Ag1 Ca1 La1 Te3 (P2₁/m), (010) surface, 4.3 Å slab by HISS+SOC → CBM depth below vacuum 3.47 eV
La3RhIn3Si2 (P31m), Pb substituting for In, 1 in 9 by r2SCAN → a-axis lattice constant 7.498 Å, lattice parameter c 4.506 Å, ⟨d⟩ from the doped site to its 12 NNs 3.253 Å, ΔV_atom/V_atom 0.699 %
GeP (germanium phosphide) (R3m), free-standing 2D crystal, 1L by r2SCAN+D3(BJ) → computed energy gap 1.71 eV; vs experiment: bulk GeP (C2/m): band gap = 0.9 eV
C2 Ta3 Zn1 (P6₃/mmc), titanium at the tantalum position (6-fold site), 1/24 substitution by r2SCAN → DOS near EF (about ±0.4 eV) 0.366 states/eV per atom
Mo6 Ni1 Rh1 (Pm3̄) by rSCAN → computed energy gap 0.00 eV
Y6AlTe2 (P-62m), neutral Te interstitial, 27-atom cell by r2SCAN+SOC → DOS near EF (about ±0.4 eV) 0.843 states/eV per atom
alpha-magnesium sesquicarbide by r2SCAN+rVV10 → computed widest band gap in the vicinity of the Fermi level 1.946 eV, computed E_LUMO − E_HOMO 1.946 eV
In2Te5 (C2/m), sheet, 2 layers by r2SCAN+D3(BJ) → cleavage energy Ecl 0.32 J/m^2
F1 La1 O3 Se1 (P1̄), (100) surface, 9.2 Å slab by PBEsol → computed energy gap 4.26 eV
Hf2PdAg3 (P4mm), neutral Ag vacancy (next to 4 Ag, 5 Hf and 1 Pd), 24-atom cell, from the pure elements by MACE-MPA-0 (machine-learned potential) → energy of formation 1.36 eV
SnC₂O₄ (stannous oxalate) (C2/c), phosphorus at the carbon position, 1/12 substitution by N12 → cell spin magnetic moment 1.001 μB, maximum site-projected spin moment 0.196 μB
CuBSe2 (Pna21) by SevenNet-l3i5 (machine-learned potential) → cell volume per atom 17.4 Å³ per atom
In1 Zr2 (P6₃/mmc), neutral vacancy on the zirconium sublattice (14-fold site), cell size N_atoms = 36 by r2SCAN → DOS near EF (about ±0.4 eV) 0.914 states/eV per atom
triclinic CaGe₂O₅, sodium at the germanium position (site 1 of 3), 1/8 substitution by HSE06 → energy of substitution 6.82 eV
S1 Sc1 Te1 (Cmcm), neutral antisite tellurium on the scandium sublattice, pure-element reservoirs, 36-atom supercell by HSE06 (remark: doubtful: it includes the strain energy of another functional's geometry) → energy of formation 4.98 eV
Bi3 Sr2 (Pnna), (001) surface, 9.9 Å slab by r2SCAN (remark: doubtful: the cells may differ in a second way, such as a distortion that only some of them made, so their differences needn't come from the stated change) → E_surf 0.64 J/m^2
Cl1 Cs1 H1 O1 Rb1 (Cm), (010) surface, 8.6 Å slab by PBEsol → computed energy gap 2.86 eV
CuAl2AsSe2 (I-4m2), (100) surface, 3.9 Å film by PET-OMat-S (machine-learned potential) → E_surf 0.42 J/m^2
As1 In5 Sb4 (Imm2), (100) surface, 9.1 Å slab by r2SCAN → E_surf 0.45 J/m^2
Hf2 Ni3 Pt3 (P6₃/mmc) by SOGGA → DOS near EF (about ±0.4 eV) 0.205 states/eV per atom
Mg2 S1 Se1 (I4̄2d), (110) surface, 6.1 Å slab by HSE06 → E_surf 0.57 J/m^2
Mo2 V5 (C2/m) by HSE06 (remark: doubtful: it includes the strain energy of another functional's geometry) → ΔHf -0.10 eV/atom
Al1 N6 Sc2 Y3 (C2/m), (010) surface, 9.8 Å slab by HISS → computed energy gap 2.23 eV
Fe1 Ni1 Se4 (C2/m) by r2SCAN (remark: doubtful: it includes the strain energy of another functional's geometry) → ΔHf -0.27 eV/atom
F8 Mg1 Sb2, free-standing 2D crystal by HSE12s → CBM depth below vacuum 1.16 eV
Co2 Mg1 Nb1 (Fm3̄m), (110) surface, 4.2 Å slab by r2SCAN+rVV10 → E_surf 2.23 J/m^2
Au1 Ni8 (I4/mmm), palladium at the nickel position (next to 2 Au and 10 Ni), 12.5% Pd doping by WC → DOS near EF (about ±0.4 eV) 1.504 states/eV per atom, degree of spin polarisation around EF -63.91 %, cell spin magnetic moment 4.628 μB, maximum site-projected spin moment 0.675 μB
Ga7 Te10 (R32), germanium at the tellurium position (site 1 of 5), 1/20 substitution by PBEsol → energy of substitution 1.53 eV
CaZn2Bi2 (P-3m1), (10-11) surface, 3.5 Å film by r2SCAN+SOC → VBM depth below vacuum 3.94 eV
Ce1 Ge1 Ti1 (P4/nmm) by PBEsol → cell volume per atom 20.7 Å³ per atom
As2 K3 Na2 Rb1 (P3m1), (112̄0) surface, 5.3 Å slab by HISS → computed energy gap 0.68 eV
Ag1 Rh2 Zn3 (P4/mmm) by PBEsol → cell volume per atom 13.8 Å³ per atom